DFT results

HSE06 predicts that ordered Si$_{0.125}$Ge$_{0.875}$ [P3m1] has a calculated electronic band gap of 0.7 eV.
PBEsol on HSE06 bands with spin–orbit coupling predicts that InTe [R$\bar{3}$m] (under biaxial strain of -1.6% in the (0001) plane) has an isotropic average of the electron mobility at room temperature of 252.0 cm² V⁻¹ s⁻¹, an electron mobility at room temperature averaged over directions in the strained plane of 213.4 cm² V⁻¹ s⁻¹, a mobility of electrons along the normal to the strained plane at room temperature of 329.1 cm² V⁻¹ s⁻¹, an orientation-averaged mobility of holes at room temperature of 244.1 cm² V⁻¹ s⁻¹, an average hole mobility in the strained plane at room temperature of 97.77 cm² V⁻¹ s⁻¹ and an out-of-plane hole mobility at room temperature (normal to the strain plane) of 536.8 cm² V⁻¹ s⁻¹. As measured, InTe (I4/mcm) has a hole mobility of 21 cm²/(V s) (polycrystal, 6.8e+19 carriers per cm³, 295 K, Hall mobility, Hall effect and resistivity).
PBEsol predicts that CsNa$_{2}$Au$_{3}$Bi$_{2}$ [R$\bar{3}$m] (remark: doubtful: it relaxed to a cell whose proportions differ from the given one's by over 8%) has a shear modulus (VRH average) of 11.60 GPa, a Hill-averaged Young's modulus of 29.32 GPa, a second-order elastic constant C$_{11}$ of 44.17 GPa, a second-order elastic constant C$_{12}$ of 24.26 GPa, a second-order elastic constant C$_{13}$ of 15.97 GPa and a second-order elastic constant C$_{33}$ of 17.23 GPa.
PBEsol gives Ca2Zn3 [P-3m1] a bulk resistivity at room temperature of 17 μΩ cm.
PBEsol predicts that Ca4MgZnO6 [C2/m] has an ε$_{∞}$ (isotropic average) of 4.048 and an orientationally averaged refractive index in the long-wavelength limit of 2.012.
optB86b-vdW predicts that Zr$_{2}$FeZn$_{3}$ [R$\bar{3}$m] has a calculated electronic band gap of 0.0 eV.
TASK predicts that Cs2SrMnI6 [Fm-3m] has a direction-averaged hole mass m$_{h}$ (harmonic mean) of 0.793 m_0 and a largest single-site spin moment (m$_{max}$) of 4.538 μB.
MACE-MPA-0 (machine-learned potential) gives YCoF$_{6}$ [R$\bar{3}$] a bulk modulus B of 6 GPa.
BEEF-vdW gives MgP$_{4}$ [P2$_{1}$/c] a cell volume per atom of 20 Å³ per atom. Measurements on it find a volume of 19.46 Å³/atom (diffraction).
vdW-DF2 gives Mo$_{2}$NiRh [Pmm2] (in the Mo$_{2}$IrRh lattice) an electronic DOS in a window of about ±0.2 eV centered on the Fermi energy of 0.844 states/eV per atom and a Fermi velocity averaged over the Fermi surface of 3.788 10⁵ m/s.
PBEsol predicts that Y$_{3}$RuAl$_{3}$Sn$_{2}$ [P$\bar{6}$2m] (in the Sc$_{3}$RuAl$_{3}$Sn$_{2}$ lattice) has an electronic DOS in a window of about ±0.2 eV centered on the Fermi energy of 0.401 states/eV per atom.
HSE06 gives In2Au4PBi [I4/mmm] (remark: doubtful: it relaxed to a cell whose proportions differ from the given one's by over 8%; without LO-TO splitting) a highest-frequency Γ mode without LO–TO splitting of 200 cm^-1.
SevenNet-0 (machine-learned potential) predicts that Rb$_{5}$TlC$_{2}$O$_{6}$F$_{2}$ [Pm] (remark: doubtful: the cell and its end members may not have kept one structure) has a ΔE$_{mix}$ vs. P63/m Tl$_{3}$CO$_{3}$F and P63/m Rb$_{3}$CO$_{3}$F of -9.804 meV/atom.
PBEsol gives 1T-PdSe$_{2}$ (15 GPa) a cell volume per atom of 17 Å³ per atom. When PdSe2 (Pbca) at ambient pressure is measured, the volume is 21.20 Å³/atom (diffraction).
SCAN+rVV10 predicts that ReVS3Se [P3m1, no. 156] has a formation energy per atom of -0.6 eV/atom.
r²SCAN predicts that Li$_{3}$YSc$_{2}$S$_{3}$Te$_{3}$ [P31m] ((10$\bar{1}$0) in-plane biaxial strain of +1.6%, no out-of-plane cell relaxation) has a ΔE vs. the undeformed cell of 3.892 meV/atom and an average of the two in-plane principal stresses (tension taken as positive) of 1.520 GPa.